{"formula": "CsPd4P2", "sg": "Cmmm, orthorhombic", "xc": "GGA-PBE", "density [g/cm3]": 6.63, "signed distance to the hull of all other phases (positive above) [meV per atom]": 32, "E_coh per atom [eV atom⁻¹]": 3.68, "D(E_F) [per eV per atom]": 0.58}
{"formula": "LiZnSiPN4", "sg": "I-4", "xc": "r²SCAN+rVV10", "average volume per atom [Å³/atom]": 9.6}
{"formula": "PuCo6Ni6B6", "sg": "R-3m, rhombohedral", "xc": "r2SCAN meta-GGA", "density [g/cm3]": 9.04, "signed distance to the hull of all other phases (positive above) [meV per atom]": 7, "E_coh per atom [eV atom⁻¹]": 5.38, "D(E_F) [per eV per atom]": 0.65}
{"formula": "SO3", "sg": "P21/c, monoclinic", "xc": "r²SCAN, with a core hole", "average O 1s binding energy (core-hole method) [eV]": 529.97, "range of O 1s core-level binding energies across sites [eV]": 1.39}
{"formula": "PN2H", "sg": "Cc", "xc": "HSE06 hybrid DFT", "theoretical smallest valence-to-conduction band separation at the same k-point [eV]": 6.63}
{"formula": "K2Ca3Si3O10", "sg": "P-1, triclinic", "xc": "r2SCAN meta-GGA", "density [g/cm3]": 3.00, "signed distance to the hull of all other phases (positive above) [meV per atom]": -6, "E_coh per atom [eV atom⁻¹]": 5.86}
{"formula": "PaPt5", "sg": "F-43m, cubic", "xc": "phonons alone in r²SCAN, at 300 K", "electron MFP at 300 K from r²SCAN [nm]": 6.5}
{"formula": "Ra2PbF6", "sg": "Immm, orthorhombic", "xc": "r2SCAN meta-GGA", "ε_∞": 2.56, "lowest optical phonon frequency ω_opt(Γ) [cm-1]": -46, "highest zone-centre vibrational frequency including the LO shift [cm-1]": 320}
{"formula": "PbTiO3", "sg": "R3m, rhombohedral", "experiment": "PbTiO3 (P4mm): volume 12.66 Å³/atom (90 K, diffraction)", "xc": "r²SCAN+rVV10", "average volume per atom [Å³/atom]": 12.4}
{"formula": "NaGe3P3", "sg": "Pmc21", "xc": "r2SCAN meta-GGA", "electron DOS mass [m_e]": 0.40, "effective electron mass m_n* in the direction of lowest mass [m_e]": 0.34, "maximum directional electron effective mass [m_e]": 0.50, "interband spacing to the next-higher band at the electron band edge [eV]": 0.84, "DOS effective mass m_d* for holes [m_e]": 2.14, "smallest principal effective mass of holes [m_e]": 0.58}
{"formula": "Cs2AlH5", "sg": "P4/mmm", "xc": "r2SCAN meta-GGA", "enthalpy of formation [eV atom⁻¹]": -0.32}
{"formula": "Cs3CuTiSe4", "sg": "P2/c, monoclinic", "case": "temperature: 300", "xc": "Boltzmann equation in r²SCAN", "isotropic average of the lattice thermal conductivity tensor at 300 K (Boltzmann transport, r2SCAN meta-GGA) [W/m·K]": 0.34}
{"formula": "LiAl7Si2N10", "sg": "Pca21", "xc": "DD-r²SCANH", "theoretical energy gap [eV]": 5.72}
{"formula": "Au2SbP2", "sg": "C2/m", "xc": "r2SCAN meta-GGA", "average volume per atom [Å³/atom]": 21.5}
{"formula": "In13N3", "sg": "P3m1", "xc": "r²SCAN+rVV10", "net magnetic moment μ [μ_B/atom]": 0.00}
{"formula": "Al4P2S3", "sg": "Cc, monoclinic", "xc": "r2SCAN meta-GGA", "smallest principal effective mass of holes [m_e]": 1.44, "hole effective mass in the heaviest direction [m_e]": 11.77, "DOS effective mass m_d* for holes [m_e]": 3.32, "VB1–VB2 splitting at the VBM [eV]": 0.22, "minimum splitting between the top two valence bands near the VBM [eV]": 0.12, "depth of the highest opposite-spin valence state below the valence band maximum [eV]": 0.00}